Q: What does DFT-PBE give for TaHf$_3$C$_4$ (Pm$\bar{3}$m, #221)?
A: The formation energy is -0.85 eV/atom.

Task: estimate the DFT-r2SCAN result for padmaite (PdBiSe).
Answer: formation energy -0.41 eV/atom

Q: What does DFT-PBE give for SnAgF$_6$ (P$\bar{1}$, #2)?
A: The formation energy is -1.93 eV/atom.

Q: What does r2SCAN+U give for Fe$_2$SrTeF$_4$ (C2, #5)?
A: The formation energy is -2.40 eV/atom.

Q: What does DFT-PBE give for PdCo$_3$H (Pm$\bar{3}$m, #221)?
A: The formation energy is 0.07 eV/atom.

Q: What does DFT-r2SCAN give for Bi$_9$Pb$_2$In$_9$ (Pmm2, #25)?
A: The formation energy is -0.05 eV/atom.

Task: estimate the DFT-r2SCAN result for BiB2AsO6 (Pc).
Answer: formation energy -1.90 eV/atom

Task: estimate the DFT-r2SCAN result for Cm2Mo3Si4 (P21/c).
Answer: formation energy -0.58 eV/atom

Task: estimate the DFT-HSE06 result for orthorhombic lanthanum orthoferrite.
Answer: formation energy -2.73 eV/atom
As measured, it has a formation enthalpy of -1351 kJ/mol (compiled experimental thermochemistry).

Task: estimate the DFT-r2SCAN result for TlAtF$_6$ (Cmme, #67).
Answer: formation energy -1.93 eV/atom

Task: estimate the DFT-r2SCAN result for Al$_2$Bi$_2$Na$_2$O$_7$ (P$\bar{3}$, #147).
Answer: formation energy -2.18 eV/atom

Task: estimate the DFT-r2SCAN result for Ru$_5$ScSi$_4$ (C2/m, #12).
Answer: formation energy -0.76 eV/atom

Q: What does HSEsol give for CdRbAs (P6$_3$/mmc, #194)?
A: The formation energy is -0.45 eV/atom.

Task: estimate the DFT-r2SCAN result for AgTe3 (P21/c).
Answer: formation energy 0.02 eV/atom

Q: What does DFT-r2SCAN give for Al$_2$Au$_2$Na (I4/mmm, #139)?
A: The formation energy is -0.31 eV/atom.

Task: estimate the DFT-r2SCAN result for RuAgO$_3$ (R$\bar{3}$c, #167).
Answer: formation energy -0.80 eV/atom